r2SCAN+rVV10 gives GaNbZrC (No. 156) an atomic volume of 15 A^3/atom. MACE-MPA-0 (machine-learned potential) gives Hf5Sb4 (No. 87) an atomic volume of 25 A^3/atom. PBE0-1/3 gives IrSbTe (No. 31) an atomic volume of 23 A^3/atom. PET-OMat-S (machine-learned potential) gives Au3Sr (No. 166) an atomic volume of 25 A^3/atom. GGA-PBEsol gives Ir2Ga2Ge (P-3m1) (remark: doubtful: it relaxed to a cell whose proportions differ from the given one's by over 8%) an atomic volume of 16 A^3/atom. GFN1-xTB (tight binding) predicts that Ag6Ni (No. 139) has an atomic volume of 18 A^3/atom. r2SCAN+rVV10 predicts that C9Fe3O9Te2 (P-1) (at 0.5 GPa) has an atomic volume of 16 A^3/atom. Measurements on C9Fe3O9Te2 (P-1) at ambient pressure find a volume of 17.23 Å³/atom (diffraction). r2SCAN meta-GGA gives zinc-blende magnesium selenide (No. 216) an atomic volume of 26 A^3/atom. GGA-PBEsol gives Si4CSn3 (No. 160) (pressurized to 3 GPa) an atomic volume of 22 A^3/atom. PET-OMat-S (machine-learned potential) gives NbB3 (No. 166) an atomic volume of 9 A^3/atom. GGA-PBEsol predicts that Sn2Au5Cu5 (No. 3) (pressurized to 2.5 GPa) has an atomic volume of 15 A^3/atom. r2SCAN-L predicts that InAlPt (No. 129) (ε_[100] = +1.5%, uniaxial) has an atomic volume of 20 A^3/atom. PET-OMat-S (machine-learned potential) gives Ge2Te (No. 12) an atomic volume of 30 A^3/atom. MACE-MPA-0 (machine-learned potential) predicts that Fe5Nb4Ge (No. 123) has an atomic volume of 14 A^3/atom. SevenNet-0 (machine-learned potential) gives CdSnP2 (P-4m2) an atomic volume of 26 A^3/atom. GGA-PBEsol predicts that V2MgO5 (No. 63) (ε_[001] = +2.4%, uniaxial) has an atomic volume of 13 A^3/atom. rVV10 gives PtCoBr6 (No. 12) (without spin polarization) an atomic volume of 27 A^3/atom. HSE06+D3 predicts that C28H12F4N4O2S2 (P-1) (at 1 GPa) has an atomic volume of 11 A^3/atom. In the lab, C28H12F4N4O2S2 (P-1) at ambient pressure shows a volume of 11.58 Å³/atom (298 K, diffraction). PET-OMAD-S (machine-learned potential) gives layered perovskite strontium pyroniobate (No. 36) an atomic volume of 14 A^3/atom. As measured, it has a volume of 13.58 Å³/atom (diffraction). PET-MAD-S 1.6+D3(BJ) (machine-learned potential) gives Al2Cd2Se3Te2 (No. 164) ((0001) in-plane biaxial strain of +1.5%) an atomic volume of 27 A^3/atom. PET-OMat-S (machine-learned potential) gives Cu2Ni8Mn (No. 12) an atomic volume of 11 A^3/atom. r2SCAN meta-GGA predicts that PbNb5 (No. 65) ((010) in-plane biaxial strain of -0.5%) has an atomic volume of 19 A^3/atom. r2SCAN+rVV10 gives SnHfO4 (No. 31) an atomic volume of 12 A^3/atom. r2SCAN meta-GGA predicts that Ga2PdPt3Y2 (No. 156) has an atomic volume of 19 A^3/atom. r2SCAN+rVV10 gives LaScPtCoZn4 (Amm2) an atomic volume of 18 A^3/atom. GGA-PBEsol gives Ni3CuIr4 (No. 2) an atomic volume of 13 A^3/atom. rigid-ion Morse (force field) predicts that Ca3BaO4 (No. 65) has an atomic volume of 15 A^3/atom. GGA-PBEsol predicts that NiTi6S2 (No. 189) has an atomic volume of 14 A^3/atom. rVV10 gives C10H8N2O2Te (No. 2) an atomic volume of 11 A^3/atom. r2SCAN meta-GGA gives BiTiSr2O6 (No. 148) an atomic volume of 14 A^3/atom. GGA-PBEsol gives MgIn2SiN4 (I-42m) (+2.4% biaxial strain in the (001) plane) an atomic volume of 13 A^3/atom. HSE12 gives NiCoZr4 (No. 97) an atomic volume of 18 A^3/atom.